{"formula": "CoAuSi₂(010) surface", "sg": "Pmc2₁", "case": "d_slab = 18.1 Å", "xc": "DFT (PBE)", "work function [eV]": 4.35}
{"formula": "YAlN₂(11-20) surface", "sg": "P3m1", "case": "d_slab = 3.4 Å", "xc": "DFT (PBEsol)", "electron affinity [eV]": 2.07}
{"formula": "Sc3In2GaN6", "sg": "R3", "xc": "r²SCAN+D3(BJ)", "transverse speed of sound in a polycrystal [km/s]": 3.218, "elastic Debye temperature [K]": 446.4}
{"formula": "CuGaAsBr", "sg": "R3m", "xc": "DFT (PBE)", "computed band gap [eV]": 0.36}
{"formula": "ZrN (zirconium nitride)", "sg": "P6₃/mmc", "case": "hafnium substituting for zirconium, Hf doping level: 5.56%", "xc": "DFT (r2SCAN)", "lattice constant a [Å]": 3.183, "lattice constant c [Å]": 5.487, "mean distance from the doped site to its 6 nearest neighbours [Å]": 2.267, "change in volume per atom [%]": -0.297}
{"formula": "WMoSe₂Te₂", "sg": "P-6m2", "xc": "rev-vdW-DF2", "energy of formation [eV/atom]": -0.34}
{"formula": "low cristobalite (silica)", "case": "(001) surface, d_slab = 5.3 Å", "xc": "PBE+rVV10L", "electron affinity [eV]": 4.66, "experiment": "SiO2 (phase not stated): electron affinity 0.9 eV"}
{"formula": "CuZr₂Sb₃", "sg": "P-4m2", "xc": "PET-OMAD-S (machine-learned potential)", "volume [Å³/atom]": 21.4, "experiment": "volume 22.51 Å³/atom (diffraction)"}
{"formula": "TiTaCo2Si2", "sg": "Pmn21", "xc": "MACE-MPA-0 (machine-learned potential)", "lowest optical phonon at the zone centre (negative if imaginary) [cm⁻¹]": 115.0}
{"formula": "HfSnO₄(010) surface", "sg": "Cmmm", "case": "d_slab = 13.6 Å", "xc": "DFT-LDA", "electron affinity [eV]": 5.95}
{"formula": "rutile-type ZrO2", "sg": "P42/mnm", "case": "neutral Zr vacancy, 24-atom cell, O-rich", "xc": "MACE-MPA-0 (machine-learned potential)", "remark": "doubtful", "defect formation energy [eV]": 3.81}
{"formula": "In₅GaAs₆", "sg": "Cm", "xc": "DFT (PBE)", "bulk modulus [GPa]": 50}
{"formula": "CoIrPt₄Ni₂Si₈", "sg": "Cm", "xc": "PET-OMat-S (machine-learned potential)", "energy of formation [eV/atom]": -0.61}
{"formula": "MgCdSe₂(11-20) surface", "sg": "R3m", "case": "d_slab = 6.5 Å", "xc": "DFT (PBEsol)", "electron affinity [eV]": 3.87}
{"formula": "HfSn₃O₈", "sg": "Pmmm", "case": "gallium substituting for tin (site 2 of 3), site fraction 1/6", "xc": "DFT (PBEsol)", "remark": "doubtful", "net spin moment of the cell [μB]": 0.337, "largest spin moment on one atom [μB]": 0.043}
{"formula": "NbMoSe₄", "sg": "Pmma", "xc": "DFT (r2SCAN)", "remark": "doubtful", "density of states within about 0.4 eV of the Fermi level [states/eV per atom]": 0.489}